DFT results

orthorhombic Cu2SiTe3 (space group Cmc21), temperature: 300 by derived from AMSET without the carriers' screening of phonons (r2SCAN's bands fitted to HSE06's, with spin-orbit coupling), and from the phonons' Boltzmann equation (r2SCAN) → peak figure of merit with holes at 900 K for the lattice scaled from 300 K 1.17
stannite Cu2CdSiTe4 by r2SCAN+rVV10 → formation energy -0.20 eV/atom
SnF3 (space group C2/c) by the Bethe-Salpeter equation (on r2SCAN's bands) → binding energy of the lowest singlet exciton by the Bethe-Salpeter equation 1.045 eV, height of the lowest singlet exciton above the lowest triplet 698.6 meV, best-polarised oscillator strength of the first bright exciton 8.0 per nm³, total oscillator strength of the first bright exciton 2.68 per nm³, separation of the lowest singlet from the first that isn't dark 142 meV, height of the first bright exciton above the lowest singlet 142 meV
CdZnSeS (space group R3m) by DFT-r2SCAN → calculated band gap 1.11 eV; vs measured: Cd0.5Zn0.5S0.5Se0.5 (wurtzite, P63mc): band gap 2.45 eV (film, 300 K, optical transmission)
pyrite-type NiAs2 (space group Pa-3) by DFT-r2SCAN → net magnetic moment 0.00 μB/atom
cubic Ba2HgGe (space group Fm-3m) by r2SCAN+rVV10 → volume 33.5 Å³/atom
Sr2Ga2O5 (space group Pbca) by DFT-r2SCAN → electronic permittivity 3.35, lowest optical vibration at Γ 51 cm⁻¹, highest vibration at Γ, with the longitudinal shift 753 cm⁻¹
rhombohedral Ba3Y4O9 (space group R32) by DD-r2SCANH with spin-orbit coupling → excess of the least direct gap over the band gap by DD-r2SCANH 0.00 eV
trigonal HfRuP8 (space group P-31c) by DFT-r2SCAN → volume 16.6 Å³/atom
hexagonal Tm2ReAl3 (space group P63/mmc) by isotropic Eliashberg theory in r2SCAN → superconducting temperature by isotropic Eliashberg theory in r2SCAN 0.0 K
trigonal K2H (space group P-3m1), (01-11) facet by DFT-r2SCAN → work function 2.07 eV
cubic ordered Ga0.125Al0.875Sb (space group F-43m) by DD-RSH-CAM with spin-orbit coupling → calculated band gap 1.17 eV
AsTe3 (space group R-3m) by r2SCAN+rVV10 → shear modulus 12 GPa, Young's modulus 34 GPa
tetragonal Lu2Mo2O7 (space group I41/a), temperature: 300 by Boltzmann equation in r2SCAN+U → mean width of the phonons, as a share of their frequency, in r2SCAN+U at 300 K 18.3 %
monoclinic Li2MgTa2Nb2O8 (space group P2/m), temperature: 300, grain: 20 by DFT-r2SCAN → lattice thermal conductivity along c at 300 K by the Boltzmann equation in r2SCAN 5.23 W/(m K)
rhombohedral CaGa2O4 (space group R-3m) by DFT-HSE06 → net magnetic moment 0.00 μB/atom
tetragonal ordered Mg0.25Hg0.25Cd0.5S (space group I-42m), (102) facet by DFT-r2SCAN → surface energy 0.46 J/m2
triclinic Hg9Al2Ge4F24 (space group P-1), wavelength: 633, thickness: 10 by r2SCAN+D4 → redness a* 6, yellowness b* -12, chroma C* 13, share of sunlight that a flat surface absorbs 61 %, transmittance of daylight through a film 10 nm thick 60 %, width of the hyperbolic range of photon energy 0.84 eV
M'-YTaO4 by PBE0 → formation energy -3.42 eV/atom; vs measured: formation enthalpy -2067 kJ/mol, or -3.571 eV/atom (M' monoclinic, powder, 298 K, oxide melt solution calorimetry with literature oxide enthalpies)
Ti3WIr4 (space group I4/mmm) by DFT-r2SCAN → volume 14.9 Å³/atom
monoclinic ordered Hf2.5Zr0.5N2 (space group C2/m), (401) facet by DFT-r2SCAN → work function 3.56 eV
trigonal HfGe2N4 (space group P-3m1) by DFT-r2SCAN → formation energy -0.67 eV/atom
rhombohedral Sr2IrAl (space group R3m) by r2SCAN+rVV10 → shear modulus 10 GPa, Young's modulus 27 GPa
Co2Be11 (space group I-43m) by DFT-r2SCAN → density 3.31 g/cm³, energy above competing phases -3 meV/atom, cohesive energy 4.08 eV/atom, states at Fermi level 0.35 per eV per atom
monoclinic Zn2MnO3 (space group Cc) by r2SCAN+U → volume 12.3 Å³/atom
monoclinic InWO4 (space group C2/m) by DFT-HSE06 → formation energy -1.85 eV/atom
trigonal Al4Si4C7 (space group P-3m1), (0001) facet by DFT-r2SCAN → surface energy 1.10 J/m2
cubic La6YS8 (space group Fm-3m) by r2SCAN+rVV10 → formation energy -2.46 eV/atom
monoclinic Tl2TiTa2WO11 (space group C2/c), (001) facet by DFT-r2SCAN → surface energy 0.57 J/m2
cubic ordered In0.25Ga0.75Sb (space group P-43m) by Boltzmann equation in r2SCAN+rVV10 → share of the lattice thermal conductivity that is tunnelling between modes at 300 K by the Boltzmann equation in r2SCAN 1.00 %, ratio of the best direction's lattice thermal conductivity to the worst's at 300 K by the Boltzmann equation in r2SCAN 1.00, lattice thermal conductivity in its worst direction at 300 K by the Boltzmann equation in r2SCAN 17.40 W/(m K), mean width of the phonons, as a share of their frequency, at 300 K by the Boltzmann equation in r2SCAN 0.60 %, mean lattice thermal conductivity in r2SCAN with dispersion forces at 300 K 17.4 W/(m K)
Hg2SeS (space group I-42d), temperature: 300, bands: hse06, doping: 20 by r2SCAN's bands fitted to HSE06's (with spin-orbit coupling) → band gap of the bands used, in HSE06 with spin-orbit coupling, negative for an overlap 0.01 eV
hexagonal ordered ScTe0.5S0.5 (space group P63/mmc) by DFT-r2SCAN → formation energy -1.76 eV/atom